Calculated properties

As measured, YNbO4 (C2/c) has a volume of 12.36 Å³/atom (diffraction). When YNbO4 [P2/c] is calculated with GGA-PBE, the volume is 12.5 Å³/atom.
We ran GGA-PBEsol on NbTi3Ge4 [Pmmm] and found that its lattice constant a is 3.645 Å, its lattice constant b is 4.622 Å, its lattice constant c is 7.493 Å, its density is 6.932 g/cm³, its mean distance to the nearest neighbour is 2.605 Å and its shortest distance from Ti to its first shell of neighbours is 2.582 Å.
When FePtPd3Ni3 [P-4m2] ([001]–[100] shear strain: +2.25%) is calculated with LDA, the magnetic moment is 0.79 μB/atom.
We ran MACE-MPA-0 (machine-learned potential) on Hf3ZrO8 [P4/mmm] and found that its volume is 11.0 Å³/atom.
We ran PBE+U on EuAu2Al10 [Cmcm] and found that its volume is 18.2 Å³/atom.
When PbHgS2 [P3m1] is calculated with MACE-MPA-0 (machine-learned potential), the volume is 31.7 Å³/atom.
We ran HSE06 on GeSi5 [I-4m2] (at 1 gigapascals) and found that its calculated smallest direct gap is 1.187 eV.
We ran r²SCAN on HfTaNbZrO8 [Cmm2] (+3% strain applied along the [100] axis) and found that its lattice constant a is 7.062 Å, its lattice constant b is 6.892 Å, its lattice constant c is 6.186 Å, its density is 7.408 g/cm³, its mean distance to the nearest neighbour is 2.039 Å and its shortest distance from Ta to its first shell of neighbours is 2.009 Å.
We ran GGA-PBEsol on TiCrAlC [P3m1] (+1.5% strain applied along the [0001] axis) and found that its volume is 12.2 Å³/atom.
We ran PET-MAD-S 1.6 (machine-learned potential) on BGaAlP3 [Imm2] and found that its bulk modulus is 101 GPa.
We ran GGA-PBE on Ga3AlAs4 [P-4m2] and found that its volume is 23.7 Å³/atom.
We ran GGA-PBEsol on La3Sc [Imm2] (-2.4% strain applied along the [010] axis) and found that its volume is 31.4 Å³/atom.
When GeSi7C4 [P3m1] is calculated with rev-vdW-DF2, the formation energy is 0.16 eV/atom.
When HfTiSi2 [Pmc21] is calculated with LDA, the longest distance from Hf to its first shell of neighbours is 2.862 Å.
We ran PBE+D3(BJ) on In2Ga2S2TeSe [P3] and found that its formation energy is -0.45 eV/atom.
When wurtzite aluminium antimonide (biaxial ε∥ = -2%, (10-10) plane) is calculated with GGA-PBE, the lowest optical phonon at the zone centre (negative if imaginary) is 41.90 cm⁻¹.
We ran r²SCAN on Ta3VO10 [Amm2] (remark: doubtful) and found that its electron effective mass is 1.53 m_e.
We ran GGA-PBE on Pb7S6Se [C2/m] (-1% strain applied along the [001] axis) (remark: doubtful) and found that its hole mass (harmonic mean over directions) is 0.144 m_e.
When unstrained Zr (P63/mmc) is measured, the band gap is 0 eV (a metal, no gap). We ran GGA-PBE on α-Zr [P63/mmc] (-1% uniaxial strain along [11-20]) and found that its calculated band gap is 0.00 eV.
We ran PET-MAD-S 1.6 (machine-learned potential) on Mg4GeSiO8 [P3m1] (+1.6% uniaxial strain along [0001]) and found that its volume is 10.8 Å³/atom.
When Li2TaNbP2F2 [P-6m2] is calculated with SevenNet-0 (machine-learned potential), the formation energy is -1.25 eV/atom.
We ran LDA on LaGdB8C4 [I4/mmm] and found that its volume is 9.0 Å³/atom.
As measured, LiTaO3 (R3c) has a volume of 10.56 Å³/atom (diffraction). When ilmenite-type lithium metatantalate is calculated with MACE-MPA-0 (machine-learned potential), the volume is 11.6 Å³/atom.
We ran GGA-PBE on KNa2SbBr6 [P4/m] (remark: doubtful) and found that its hole mass (harmonic mean over directions) is 0.480 m_e.
When Hg2Ga [P-62m] (lattice parameters set to Ag2Ga values) is calculated with GGA-PBE, the mean distance to the nearest neighbour is 2.789 Å and the mean distance from the Hg site to its first shell of neighbours is 2.941 Å.
We ran rSCAN on MgSnCSe [R3m] (-0.8% uniaxial strain along [11-20]) and found that its energy relative to the unstrained cell is 0.342 meV/atom and its uniaxial stress, positive in tension is -0.648 GPa.
When B2 TiRu [Pm-3m] is calculated with GGA-PBEsol, the bulk modulus is 235 GPa.
We ran PBE+D3(BJ) on NbMo2VS8 [P-6m2] and found that its formation energy is -1.03 eV/atom.
We ran MACE-MPA-0 (machine-learned potential) on CoCu [R-3m] (remark: without LO-TO splitting) and found that its highest zone-center phonon is 251 cm-1.
In the lab, Ni (Fm-3m) shows a shear modulus of 75 GPa (fcc), a Young's modulus of 199.5 GPa (soft) and a C11 of 250.8 GPa (10 MHz pulse-echo). We ran AM05 on Ni [Fm-3m] and found that its density of states within about 0.2 eV of the Fermi level is 1.690 states/eV per atom, its mean Fermi velocity is 2.812 10⁵ m/s, its spin polarisation near the Fermi level is -79.57 %, its shear modulus (Hill average) is 108.2 GPa, its Young's modulus (Hill average) is 280.0 GPa and its elastic constant C11 is 315.7 GPa.
When Ti2W5 [Fmmm] (+2% uniaxial strain along [100], other dimensions held) is calculated with GGA-PBEsol, the density of states within about 0.2 eV of the Fermi level is 0.864 states/eV per atom, the energy relative to the unstrained cell is 7.715 meV/atom and the uniaxial stress, positive in tension is 7.894 GPa.
We ran SevenNet-l3i5+D3(BJ) (machine-learned potential) on Sc5Al3N8 [R-3m] (-4.5% strain applied along the [1-100] axis) and found that its energy relative to the unstrained cell is 22.00 meV/atom and its uniaxial stress, positive in tension is -16.43 GPa.